Simulation summary

According to r²SCAN+U, BiMnO3 (P21/c) has a formation energy of -1.7 eV per atom.
At the PBEsol against the same mixture level, Na3ThCl7 (P63mc) (compare: mixture) shows an energy in PBEsol above the mixture of its competing phases of 32 meV per atom.
At the DFT-HSE06 level, Li2S2 (I4/mcm) shows a net magnetic moment of 0.0 μB per atom.
At the DFT-HSE06 level, Mg2Si (Fm-3m) shows a calculated least direct gap of 2.57 eV. In the lab, it shows a smallest direct gap of 2.17 eV (roughly, at 77 K, by reflectivity).
According to DFT (LDA), V2CoRu (Fm-3m) has a largest atomic moment of 1.09 μB, a magnetisation of 0.51 T, a size of the spin polarisation at Fermi level of 28 % and a lead of parallel spins over the best other order of 20 meV per magnetic atom.
According to HSEsol, Y4Ge2BrCl3 (Pmm2) has a net magnetic moment of 0.0 μB per atom.
According to vdW-DF3-opt2, W2TeSeS2 (Pmn21) has a net magnetic moment of 0.0 μB per atom.
At the DFT (LDA) level, MgCo2NiC (P4/mmm) (compare: mixture) shows a calculated band gap in LDA of 0.00 eV.
At the DFT-HSE06 level, CsAu2Sb (Fd-3m) shows a calculated band gap of 1.6 eV.
At the DFT-r2SCAN level, Na2MgC4 (P-4m2) shows a density of 1.35 g/cm³, an energy above competing phases of 190 meV/atom and a cohesive energy of 4.71 eV/atom.
According to DFT-PBE, Pb2SnF6 (Imm2) has a net magnetic moment of 0.0 μB per atom.
At the r²SCAN+U+rVV10 level, CuMnBr4 (P-1) shows a net magnetic moment of 0.7 μB per atom.
At the r²SCAN+rVV10 level, CuPaN2 (R-3m) shows a density of 8.48 g/cm³, an energy above competing phases of 110 meV/atom and a cohesive energy of 6.36 eV/atom.
At the HSEsol level, MgAl2S4 (Fd-3m) shows a calculated least direct gap of 3.45 eV, a density of 2.66 g/cm³ and an energy above competing phases of 7 meV/atom. As measured, MgAl2S4 (Pnma) has a band gap of 4.14 eV (single crystal, 300 K, optical energy gap).
At the DFT-r2SCAN level, Li5ON (P3m1) shows a calculated band gap of 2.4 eV.
According to r²SCAN+U, CoF3 (P21/c) has a largest atomic moment of 3.08 μB, a magnetisation of 0.00 T and a lead of parallel spins over the best other order of -85.6 meV per magnetic atom. In the lab, CoF3 (R-3c) shows an ordered moment of 4.4 μB (for Co, 4.2 K).
According to DFT-r2SCAN, CrZnSbTe (R3m) has a density of 6.11 g/cm³, an energy above competing phases of 132 meV/atom, a cohesive energy of 2.67 eV/atom and a states at Fermi level of 0.26 per eV per atom.
At the r²SCAN+U+rVV10 level, Fe(OH)3·H2O (Cc) shows a calculated least direct gap of 3.05 eV.
According to DFT-r2SCAN, Zr3Cd (I4/mmm) has a calculated band gap of 0.0 eV.
According to r²SCAN+U, ZnMn4O5 (R3m) has a volume of 13 Å³ per atom.
According to DD-r²SCANH with spin-orbit coupling, BiI3 (P-31m) has a calculated band gap of 1.9 eV. When BiI3 (R-3) is measured, the band gap is 1.7 eV.
At the DFT-r2SCAN level, V5Be2B4 (Immm) shows a bulk modulus of 211 GPa.
According to DFT-PBE, orthorhombic TbCoO3 has a density of 8.35 g/cm³ and an energy above competing phases of 13 meV/atom.
At the DFT-PBE level, Ca2CoFeO6 (P21/c) shows a volume of 10 Å³ per atom.
According to DFT-r2SCAN, Ti5Si3C (P63/mcm) has a formation energy of -0.9 eV per atom.
At the DFT-r2SCAN level, Cu2PtSe6 (Pnnm) shows a formation energy of -0.2 eV per atom.
According to DFT-r2SCAN, CaMgAl4 (P63mc) has a volume of 20 Å³ per atom.
According to DFT-r2SCAN, ZrRh2Si2 (I4/mmm) has a formation energy of -1.1 eV per atom.
At the DFT-r2SCAN level, SrBiCo2O6 (C2) shows a largest atomic moment of 2.57 μB, a magnetisation of 0.00 T and a lead of parallel spins over the best other order of -5 meV per magnetic atom.
According to DFT-r2SCAN, TaV4P5 (P-6m2) has a volume of 14 Å³ per atom.
According to DFT-r2SCAN, AuIn3 (Pm-3m) has a density of 9.00 g/cm³, an energy above competing phases of 13 meV/atom, a cohesive energy of 2.88 eV/atom and a states at Fermi level of 0.34 per eV per atom.
At the DFT-r2SCAN level, GdMg4CuAg4 (P4/m) shows a largest atomic moment of 7.39 μB, a magnetisation of 0.49 T, a size of the spin polarisation at Fermi level of 7 % and a lead of parallel spins over the best other order of 17 meV per magnetic atom.